Simulation summary

We ran DFT-PBE on NbMoTi2Si4 (space group Pmm2) and found that its D(E) averaged from about 0.2 eV below to about 0.2 eV above EF is 0.490 states/eV per atom.
We ran DFT-PBE on BiNbTe2 (space group P-3m1) and found that its theoretical band-gap energy is 0.0 eV.
We ran DFT (LDA) on orthorhombic AlBAs2 (space group Amm2) and found that its theoretical band-gap energy is 0.6 eV.
In experiments on Al2Cu (I4/mcm), the volume is 14.96 Å³/atom (diffraction). We ran DFT (LDA) on monoclinic Al2Cu (space group C2/m) and found that its average volume per atom is 14 Å³ per atom.
In the lab, unstrained WSi2 (I4/mmm) shows a density of 9.86 g/cm³. In the lab, unstrained WSi2 (tetragonal, I4/mmm) shows c = 7.868 Å. We ran DFT-PBEsol on alpha-tungsten silicide (-0.5% (100) biaxial strain) and found that its lattice constant c is 7.775 Å, its density is 10.02 g/cm3, its mean nearest-neighbour (NN) spacing is 2.584 Å, its minimum first-shell distance around W is 2.600 Å, its d_max from W to its first coordination shell is 2.602 Å and its perpendicular strain ε⊥ along the (100) normal is 0.261 %.
In experiments on unstrained LiIO3 (P63), the band gap is 4.37 eV (room-temperature experimental gap). When hexagonal lithium iodate (+2% (0001) biaxial strain) is calculated with GW (G0W0@PBE), the theoretical band-gap energy is 5.7 eV.
We ran DFT-PBE on tetragonal CsRbSn2Br6 (space group P4/mmm) (+3% (100) biaxial strain) (remark: doubtful) and found that its energy difference ΔE with respect to the unstrained lattice is 9.673 meV/atom.
Measurements on unstrained Sb2Te3 (rhombohedral tetradymite-type, R-3m) find a band gap of 0.24 eV (300 K, tunnelling spectroscopy). We ran DFT (LDA) on rhombohedral diantimony tritelluride (space group R-3m) (-3% (0001) biaxial strain) and found that its theoretical band-gap energy is 0.0 eV.